{"compound": "MnB2", "space_group": "Pmmn", "method": "r²SCAN", "total magnetic moment per atom [Bohr magnetons per atom]": 0.28, "observed": "MnB2 (P6/mmm): saturation moment per atom 0.19 μB (per Mn atom, corrected for Mn3B4 impurity)"}
{"compound": "SnPt2SeS2", "space_group": "C2/m", "method": "PET-OMat-S (machine-learned potential)", "volume per atom [A^3/atom]": 21.4}
{"compound": "Pt6Te5S", "space_group": "R32", "method": "r²SCAN", "DOS within ~0.4 eV of E_F [states/eV per atom]": 0.536}
{"compound": "body-centered cubic argon", "method": "rMS-RPBEl", "remark": "doubtful", "hole conductivity effective mass (directional harmonic mean) [m_e]": 4.074}
{"compound": "RuCo2Ni2Si10", "space_group": "R3m", "system": "at 3 GPa", "method": "GGA-PBEsol", "volume per atom [A^3/atom]": 12.9}
{"compound": "rhombohedral BFO", "method": "LMBJ", "total magnetic moment per atom [Bohr magnetons per atom]": 0.00, "observed": "BiFeO3 (perovskite): saturation moment per atom 0.01 μB (in a saturating field, 5 K, weak ferromagnetism of canted antiferromagnet, epitaxial film, SQUID magnetometry)"}
{"compound": "HP-clinoenstatite magnesium metasilicate", "system": "[001]–[010] shear strain: +1.8%", "method": "HSE", "calculated VBM–CBM gap [eV]": 6.66, "observed": "unstrained MgSiO3 (enstatite, Pbca): band gap 8.8 eV (300 K, normal-incidence specular reflectance)"}
{"compound": "Ge6SnSSe6", "space_group": "R3m", "method": "HSE", "calculated smallest valence-to-conduction band gap at the same k-point [eV]": 0.735}
{"compound": "AuInGa4Se8", "space_group": "P-42m", "method": "BLYP", "formation enthalpy [eV/atom]": -0.55}
{"compound": "CuAuInAlTe4", "space_group": "I-4", "system": "+0.8% biaxial strain in the (110) plane", "method": "GGA-PBEsol", "strain energy [meV/atom]": 1.037, "mean biaxial stress (tension positive) [GPa]": 0.711}
{"compound": "CoVO4", "space_group": "Cmmm", "method": "PET-OMat-S (machine-learned potential)", "volume per atom [A^3/atom]": 9.5}
{"compound": "HfZrSi4C6", "space_group": "Cm", "method": "r²SCAN", "length of lattice vector a [Å]": 5.578, "unit-cell edge length b [Å]": 9.891, "c-axis lattice parameter [Å]": 5.577, "ρ_calc [g cm⁻³]": 5.208, "average distance from each atom to its closest neighbor [Å]": 1.929, "β (conventional cell) [degrees]": 109.8}
{"compound": "FePt4Ni2Pd", "space_group": "Pm", "system": "at the lattice parameters of FeCo4Ni2Pd", "method": "LDA", "total magnetic moment per atom [Bohr magnetons per atom]": 0.55}
{"compound": "ZrNi2Sb", "space_group": "Fm-3m", "method": "vdW-DF-C09", "remark": "doubtful: it includes the strain energy of another functional's geometry", "formation enthalpy [eV/atom]": -0.41}
{"compound": "Be2CdSe3", "space_group": "Cc", "method": "r²SCAN", "hole conductivity effective mass (directional harmonic mean) [m_e]": 0.458}
{"compound": "C2H3InClN", "space_group": "P21/m", "system": "at 0.5 GPa", "method": "r2SCAN+D3(BJ)", "calculated smallest valence-to-conduction band gap at the same k-point [eV]": 0.716}
{"compound": "InGaAlAs3", "space_group": "P3m1", "method": "PET-MAD-S 1.6 (machine-learned potential)", "volume per atom [A^3/atom]": 24.7}
{"compound": "BiSF", "space_group": "P63mc", "method": "rev-vdW-DF2", "shear modulus (VRH average) [GPa]": 16.80, "E_VRH [GPa]": 45.60, "E − E(Pnma) [meV/atom]": 50.11, "Poisson's ratio (Hill)": 0.357, "longitudinal sound velocity v_l (polycrystalline) [km s⁻¹]": 3.377}
{"compound": "HfZrSi2As2", "space_group": "P4mm", "method": "GGA-PBEsol", "volume per atom [A^3/atom]": 17.5}
{"compound": "2H-cuprous aluminate", "space_group": "P63/mmc", "system": "uniaxially strained by +2.4% along [11-20], zero transverse strain", "method": "r²SCAN", "average electron effective mass [m_e]": 0.71}
{"compound": "COSe", "space_group": "R3m", "method": "rVV10", "B_0 [GPa]": 9}
{"compound": "Sc4Ag2ZnAl", "space_group": "R-3m", "method": "r²SCAN", "length of lattice vector a [Å]": 4.806, "c-axis lattice parameter [Å]": 23.50, "ρ_calc [g cm⁻³]": 5.170, "average distance from each atom to its closest neighbor [Å]": 2.904}
{"compound": "TiAg2Al", "space_group": "Fm-3m", "method": "GGA-PBEsol", "lowest optical-branch frequency at the BZ center (negative for an imaginary mode) [cm⁻¹]": 114.3}
{"compound": "In2AlAs2Sb", "space_group": "P-3m1", "method": "vdW-DF3-opt1", "DOS within ~0.2 eV of E_F [states/eV per atom]": 0.470}
{"compound": "La2MnAlSe6", "space_group": "Fm-3m", "method": "revTPSS", "remark": "doubtful: it includes the strain energy of another functional's geometry", "formation enthalpy [eV/atom]": -1.15}
{"compound": "PdTaF6", "space_group": "Fm-3m", "system": "at 4 GPa", "method": "r²SCAN", "volume per atom [A^3/atom]": 18.2}
{"compound": "Ti2FeCoSb2", "space_group": "R3m", "method": "GGA-PBEsol", "volume per atom [A^3/atom]": 16.6}
{"compound": "Ni2GeO4 (nickel germanate)", "space_group": "Fd-3m", "system": "at 5 GPa", "method": "MACE-MPA-0 (machine-learned potential)", "volume per atom [A^3/atom]": 10.1}
{"compound": "MnAu5", "space_group": "Pmmn", "system": "+2.4% biaxial strain in the (100) plane, other dimensions held", "method": "GGA-PBEsol", "total magnetic moment per atom [Bohr magnetons per atom]": 0.72}
{"compound": "ordered Si0.5Sn0.5", "space_group": "P3m1", "method": "r2SCANh", "calculated VBM–CBM gap [eV]": 0.95}
{"compound": "Ge3Bi2Te6", "space_group": "R3m", "system": "uniaxially strained by +0.75% along [11-20]", "method": "r2SCAN+rVV10", "volume per atom [A^3/atom]": 30.6, "observed": "unstrained Ge3Bi2Te6 (R3m): volume 28.37 Å³/atom (diffraction)"}
{"compound": "HfSn2PtSe8", "space_group": "P3m1", "method": "rev-vdW-DF2", "formation enthalpy [eV/atom]": -0.59}